Computed values

r2SCAN meta-GGA predicts that Cs₅UO₆ [C2/m] has a site moments (U) of 0.05 μB. r2SCAN+U gives Cu2RhF6 [Pnnm] a site moments (Cu) of 0.44 μB and a site moments (Rh) of -0.04 μB. r2SCAN+rVV10 predicts that 1T-VSeS has a site moments (V) of 1.12 μB, a site moments (Se) of -0.15 μB and a site moments (S) of -0.08 μB. r2SCAN meta-GGA gives Gd(TeO₃)F [P2₁/m] a site moments (Gd) of 6.85 μB. r2SCAN meta-GGA gives Ti2FeRu [P4/mmm] a site moments (Ti) of -0.35 μB, a site moments (Fe) of 1.20 μB and a site moments (Ru) of 0.05 μB. r2SCAN+U gives Rb₃UF₇ [Cm] a site moments (U) of 1.68 μB. r2SCAN meta-GGA predicts that CuRu₂(P₂O₇)₂ [P1̄] has a site moments (Cu) of 0.16 μB. r2SCAN+U predicts that Cu6MgOF11 [P1] has a site moments (O) of 0.14 μB. r2SCAN+rVV10 gives C12H30Cl2N2NiO6 [P-1] a site moments (N) of 0.05 μB and a site moments (Ni) of 1.64 μB. r2SCAN meta-GGA predicts that Ca₈Zn₂P [C2/m] has a site moments (Zn) of 0.04 μB and a site moments (P) of 0.03 μB. r2SCAN+rVV10 gives Rb₃Sc₃CrSe₈ [R3̄m] a site moments (Cr) of 2.91 μB. r2SCAN meta-GGA predicts that Ni9PdAl2 [P4/mmm] has a site moments (Pd) of 0.23 μB and a site moments (Al) of -0.03 μB. r2SCAN meta-GGA predicts that Mn₄Co₈Ga₃Ge [R3̄m] has a site moments (Ge) of -0.05 μB. r2SCAN+rVV10 gives Ba₂MnInSe₅ [Cmc2₁] a site moments (Mn) of 3.84 μB. r2SCAN meta-GGA gives MnPd₅Sn [P4/mmm] a site moments (Mn) of 4.20 μB. r2SCAN meta-GGA gives Ti₁₂NiZn₃ [P4/mmm] a site moments (Ni) of 0.39 μB. r2SCAN meta-GGA gives PaFeAsN [P4/nmm] a site moments (Pa) of 0.04 μB and a site moments (Fe) of 2.93 μB. r2SCAN meta-GGA gives MnRh4Zn3 [Pmmm] a site moments (Mn) of 3.67 μB. r2SCAN+rVV10 gives Cs₂CuMnS₄ [Fddd] a site moments (Cu) of -0.09 μB, a site moments (Mn) of 2.10 μB and a site moments (S) of -0.04 μB. r2SCAN meta-GGA predicts that BiScRuO₆ [P3̄1c] has a site moments (Bi) of -0.04 μB, a site moments (Ru) of 1.31 μB and a site moments (O) of 0.06 μB. r2SCAN meta-GGA gives Fe₅NiSi₂ [P4̄m2] a site moments (Ni) of 0.50 μB and a site moments (Si) of -0.06 μB. r2SCAN meta-GGA gives Ta₆VOs [I4/mmm] a site moments (V) of 0.99 μB. r2SCAN meta-GGA predicts that NiPt [I4₁/amd] has a site moments (Ni) of 0.90 μB and a site moments (Pt) of 0.45 μB. In experiments on Ni0.5Pt0.5 (alloy, Fm-3m), the ordered moment is 0.28 μB (for Ni, magnetic diffuse neutron scattering) and the ordered moment is 0.17 μB (for Pt, magnetic diffuse neutron scattering). r2SCAN+rVV10 gives NbMo₂Te₂Se₄ [P3m1] a site moments (Nb) of 0.36 μB. r2SCAN meta-GGA gives Ti₂Mn₃Si [P6₃/mmc] a site moments (Ti) of -0.55 μB. r2SCAN meta-GGA predicts that Sc₇Bi [Fm3̄m] has a site moments (Bi) of -0.04 μB. r2SCAN meta-GGA gives Ba₃LaNb₂O₉ [P3̄m1] a site moments (Nb) of 0.07 μB. r2SCAN meta-GGA gives Mg₃NbCo₈ [P3m1] a site moments (Nb) of -0.43 μB. r2SCAN meta-GGA predicts that Eu₂F₅ [C2/c] has a site moments (Eu) of 6.34 μB. r2SCAN meta-GGA gives Sc₂Cr₂Co₁₅ [R3̄m] a site moments (Sc) of -0.39 μB. r2SCAN+U gives Co₆OF₁₁ [Cm] a site moments (O) of 0.36 μB. r2SCAN+U predicts that Sr₆YCr(BO₃)₆ [R3̄] has a site moments (Cr) of 2.45 μB.